First-principles data

Crystal & Space group & System & Method & Result & measured \\
\hline
hexagonal Li$_{3}$Sb & - & - & r2SCAN & density 3.00 g/cm3; energy relative to the most stable decomposition products -84 meV atom⁻¹; cohesive energy of the solid 2.56 eV per atom & density 2.98 g/cm³ (α, X-ray density) \\
Na$_{2}$Cu$_{2}$ZnTe$_{3}$ & Imm2, No. 44 & - & r2SCAN & magnetic moment 0.00 μB per atom & - \\
KSn$_{2}$I$_{5}$ & I4/mcm, No. 140 & - & r²SCAN+rVV10 & calculated electronic band gap 1.60 eV & - \\
Ba$_{2}$FeNbO$_{6}$ & P4/mmm, No. 123 & - & HSE06 & calculated electronic band gap 3.09 eV & - \\
Th$_{2}$O$_{2}$Te & I4/mmm, No. 139 & - & r²SCAN+rVV10 & magnetic moment 0.07 μB per atom & - \\
3R-WSe2 & R3m & - & optB86b-vdW & density 9.16 g/cm3; energy relative to the most stable decomposition products -551 meV atom⁻¹ & WSe2 (P63/mmc): density 9.2 g/cm³ \\
BaGa$_{2}$Br$_{5}$Cl & P2$_{1}$2$_{1}$2$_{1}$, No. 19 & - & HSE06 & calculated electronic band gap 4.41 eV & - \\
K2Ba2Pt & P3m1 & - & r²SCAN+rVV10 & magnetic moment 0.00 μB per atom & - \\
LiY3SiSe7 & P63 & - & r²SCAN+rVV10 & E$_{form}$ -1.70 eV per atom & - \\
Nd$_{3}$TaO$_{7}$ & C222$_{1}$, No. 20 & - & PBEsol & average volume per atom 14.5 Å³/atom & volume 14.38 Å³/atom (298 K, diffraction) \\
TiTcSi4 & P4/mmm & - & phonons alone in r²SCAN, at 300 K & electronic mean free path ℓ at T = 300 K calculated with r²SCAN 9.6 nm & - \\
CuInGe$_{2}$P$_{4}$ & I$\bar{4}$, No. 82 & - & HSE06 & calculated E$_{g}$ (direct) 1.61 eV; density 4.49 g/cm3; energy relative to the most stable decomposition products -3 meV atom⁻¹ & - \\
ZnTe & P6422 & - & r²SCAN+rVV10 & hot-hole −dE/dt from polar LO-phonon emission 0.551 eV/ps; hot-hole mean free time for polar phonon emission 24.4 fs; hot-hole effective mass 0.399 m0; dielectric factor 1/ε$_{∞}$ − 1/ε_0 in the Fröhlich cooling rate 0.0306 & - \\
rock-salt AgBr & Fm-3m & temperature: 300 & self-consistent phonons (a learned potential corrected by r²SCAN+rVV10, on DFT's structure as the potential relaxed it when warm) & minimum static SCPH frequency in the supercell at 300 K with a machine-learned potential corrected to r2SCAN 17 cm^-1; static ω of the softest cell-doubling phonon (T = 300 K, SCPH, r²SCAN-corrected ML potential) 26 cm^-1; static frequency of the lowest Γ-point optical phonon at 300 K from SCPH with an r2SCAN-corrected potential 80 cm^-1; static frequency of the lowest zone-center optical phonon, if polar, at 300 K (SCPH, r2SCAN-corrected potential) 80 cm^-1; anharmonicity measure σ^A at 300 K (SCPH, structure relaxed with an r2SCAN+rVV10-corrected MLIP) 0.46; vibrational free energy F$_{vib}$ at T = 300 K (SCPH, r²SCAN-corrected ML potential) -81.5 meV atom⁻¹ & - \\
KLiZn(N$_{3}$)$_{4}$ & I222, No. 23 & - & HSE06 & calculated electronic band gap 5.12 eV & - \\
CsSrAs & Pnma, No. 62 & - & HSE06+D3 & E$_{form}$ -0.97 eV per atom & - \\